DFT results

PBE+D3 predicts that CaMg2Sb2 (P-3m1) (+1.2% uniaxial strain along [1-100]) (remark: doubtful: the cell isn't fully relaxed) has an average volume per atom of 29 Å3/atom. In experiments on unstrained CaMg2Sb2 (P-3m1), the volume is 28.51 Å³/atom (diffraction).

PBE+D3(BJ) gives AgScBr4 (R-3m) an average volume per atom of 26 Å3/atom.

PBE+D3(BJ) predicts that CuAlCl4 (cuprous aluminum tetrachloride) (P2/m, monoclinic) (-2.4% uniaxial strain along [100]) (remark: doubtful) has a harmonic mean of the directional hole effective masses of 4.445 mₑ.

PBE predicts that Cs6CdZnBr10 (I-42m, tetragonal) has an average volume per atom of 43 Å3/atom.

PBE predicts that KBiO2 (R-3m, rhombohedral) has a lowest zone-center optical phonon frequency (negative if imaginary) of -66.53 1/cm.

r²SCAN predicts that CrTi2VC4 (C2/m) (+0.8% biaxial strain in the (100) plane) has a cell parameter a of 9.866 angstrom, a lattice parameter b of 2.994 angstrom, a unit-cell edge length c of 5.190 angstrom, a mass density of 5.426 g cm⁻³, a mean nearest-neighbour distance of 2.096 angstrom and a min. Ti–1NN distance of 2.143 angstrom.

MS2 gives Li2YTe2F (Cmmm, orthorhombic) an electron effective mass m* of 0.34 mₑ.

PBEsol predicts that HgZnTe2 (R3m, rhombohedral) (+4.5% shear strain between [1-100] and [0001]) (remark: doubtful: the gap is so narrow that the bands may be crossed or inverted) has a computed band gap Eg of 0.0 eV.

PBE gives MgAl3B8 (Pmmm, orthorhombic) (+2.4% biaxial strain in the (001) plane) a density of states within about 0.4 eV of the Fermi energy of 0.120 states/eV per atom, a strain energy of 13.79 meV atom⁻¹ and a mean in-plane stress σ∥ (positive = tensile) of 10.03 GPa.

HSE06@PBE gives an ultrathin sheet of Sb2S3 (antimony trisulfide) a computed band gap Eg of 1.8 eV.

PBE0@PBE gives an ultrathin sheet of WS2 (tungsten disulfide) an electron affinity χ of 3.2 eV.

PBE+D3(BJ) gives 3R-molybdenum disulfide (R3m, rhombohedral) (+0.75% shear strain between [0001] and [11-20]) a harmonic mean of the directional hole effective masses of 0.686 mₑ, a strain energy of 0.070 meV atom⁻¹ and a shear stress τ of 0.172 GPa. Experimentally, unstrained MoS2 (2H, P63/mmc) has a hole mass of 0.8 m_e (in the basal plane, 20 K, ARPES).

PBE gives YTiAl2O6 (I-42m, tetragonal) an average volume per atom of 10 Å3/atom.

PBEsol predicts that SrCo2P2 (I4/mmm) has a cell parameter a of 3.728 angstrom, a unit-cell edge length c of 11.44 angstrom, a mass density of 5.584 g cm⁻³ and a mean nearest-neighbour distance of 2.380 angstrom. Experimentally, SrCo2P2 (I4/mmm) has a = 3.794, c = 11.61 Å (ThCr2Si2 type).

PBEsol predicts that RuTiCN (P63mc, hexagonal) (at 6 GPa) has an average volume per atom of 10 Å3/atom.

HSE06@PBE gives AlB3N3P (Pmm2) (at 1.5 GPa) a computed band gap Eg of 2.2 eV.